{"formula": "Li2SbBiO6", "sg": "R3", "xc": "DFT (PBEsol)", "V/N [Å³/atom]": 11.9}
{"formula": "rocksalt YAs", "xc": "DFT (PBEsol)", "D_calc [g/cm³]": 5.735, "mean nearest-neighbour (NN) spacing [Å]": 2.873, "unit-cell parameter a [Å]": 5.746, "average nearest-neighbor distance at the 6-coordinate As site [Å]": 2.873, "expt.": "density 5.59 g/cm³ (cubic), a = 5.796 Å (NaCl structure)"}
{"formula": "BaSrTi2O6", "sg": "Amm2", "case": "(001) plane strained biaxially by +1.2%", "xc": "r2SCAN meta-GGA", "min. optical phonon freq. at Γ (imag. as negative) [cm-1]": -157.9}
{"formula": "NiPt", "sg": "R-3m", "case": "+2% biaxial strain in the (0001) plane", "xc": "SevenNet-0 (machine-learned potential)", "V/N [Å³/atom]": 13.8}
{"formula": "InGa2Al3P6", "sg": "Pm", "case": "+1.5% biaxial strain in the (010) plane", "xc": "PET-OMat-S (machine-learned potential)", "V/N [Å³/atom]": 22.2}
{"formula": "La4N2Se3", "sg": "Pnnm", "xc": "r2SCAN+D3(BJ)-ATM", "V/N [Å³/atom]": 25.8}
{"formula": "GeSSe", "sg": "P3m1", "xc": "PET-MAD-S 1.6+D3(BJ) (machine-learned potential)", "V/N [Å³/atom]": 21.2}
{"formula": "CaCu2P2", "sg": "I4/mmm", "xc": "DFT (PBEsol)", "V/N [Å³/atom]": 15.2}
{"formula": "Ba3Ca3GaBiO2", "sg": "P-4m2", "xc": "LAK", "remark": "doubtful", "DOS within ~0.2 eV of E_F [states/eV per atom]": 0.157}
{"formula": "NbCoSn half-Heusler", "case": "(001) plane strained biaxially by +0.75%", "xc": "DFT (PBEsol)", "D_calc [g/cm³]": 8.699, "mean nearest-neighbour (NN) spacing [Å]": 2.560, "shortest Co–neighbor distance in the first coordination shell [Å]": 2.560, "distance from Co to its farthest first-shell neighbor [Å]": 2.560, "out-of-plane strain ε_⊥ for the (001) orientation [%]": -0.458, "expt.": "unstrained NbCoSn (half-Heusler, F-43m): density 8.51 g/cm³ (polycrystal, 99.86% dense, spark plasma sintered, Archimedes)"}
{"formula": "Ta2W3CN4", "sg": "Cm", "xc": "DFT (PBEsol)", "formation energy from the elements [eV atom⁻¹]": -0.75}
{"formula": "GeSi2N4", "sg": "Pm", "case": "(100) plane strained biaxially by -1.2%", "xc": "DFT (PBEsol)", "reciprocal of the direction-averaged inverse hole effective mass [m_e]": 1.381}
{"formula": "BaMn2Al2O6", "sg": "I-42m", "xc": "r2SCAN meta-GGA", "calculated E_g sampled on the k-grid (possibly larger than the full-zone gap, set to 0 when less than 0.1 eV) [eV]": 0.69}
{"formula": "SnO2", "sg": "I4_1/amd", "case": "lattice fixed to that of TiO2", "xc": "DFT (PBE)", "min. optical phonon freq. at Γ (imag. as negative) [cm-1]": 85.63, "mean electronic dielectric constant ε_∞": 3.568, "orientationally averaged refractive index in the long-wavelength limit": 1.889, "extraordinary minus ordinary refractive index": 0.031, "expt.": "unstrained SnO2 (P42/mnm): refractive index 1.997 (at 589 nm); unstrained SnO2 (cassiterite, P42/mnm): size of the birefringence 0.1 (single crystal, at 589 nm); unstrained SnO2 (rutile, P42/mnm): electronic permittivity 3.9"}
{"formula": "trigonal Te", "sg": "P3_121", "xc": "DFT (PBE)", "remark": "without LO-TO splitting", "highest optical phonon frequency at Γ [cm-1]": 130, "expt.": "highest zone-centre phonon 140 cm⁻¹ (trigonal, 300 K, Raman scattering)"}
{"formula": "W3Nb", "sg": "Pm-3m", "xc": "DFT (PBEsol)", "DOS within ~0.2 eV of E_F [states/eV per atom]": 1.419, "avg. Fermi velocity v_F [10⁵ m/s]": 3.396}
{"formula": "Pb3HfTi2O9", "sg": "Cmmm", "xc": "r2SCAN meta-GGA", "V/N [Å³/atom]": 12.9}
{"formula": "Ge2ZrTiO8", "sg": "P2", "case": "(001) plane strained biaxially by +0.75%", "xc": "r2SCAN meta-GGA", "electron effective mass [m_e]": 1.91}
{"formula": "ScRu3C", "sg": "Pm-3m", "xc": "PET-OMat-S (machine-learned potential)", "V/N [Å³/atom]": 13.6}
{"formula": "TiSSe", "sg": "Cm", "xc": "DFT (PBEsol)", "formation energy from the elements [eV atom⁻¹]": -1.22}
{"formula": "Pd3CoB4", "sg": "Pm", "xc": "PET-OMat-S (machine-learned potential)", "remark": "without LO-TO splitting", "highest optical phonon frequency at Γ [cm-1]": 1006}
{"formula": "Sc2Se2Te", "case": "nanosheet, +1.2% equibiaxial in-plane strain", "xc": "DFT (PBEsol)", "mean nearest-neighbour (NN) spacing [Å]": 2.687, "vertical distance between the top and bottom atoms [Å]": 6.358, "shortest Se–neighbor distance in the first coordination shell [Å]": 2.606, "distance from Se to its farthest first-shell neighbor [Å]": 2.606}
{"formula": "Ba2YNbO6", "sg": "P4/mmm", "xc": "DFT (PBEsol)", "V/N [Å³/atom]": 15.0, "expt.": "Ba2YNbO6 (Fm-3m): volume 14.99 Å³/atom (diffraction)"}
{"formula": "rock-salt VC", "sg": "Fm-3m", "xc": "DFT-LDA", "V/N [Å³/atom]": 8.5, "expt.": "volume 9.14 Å³/atom (diffraction)"}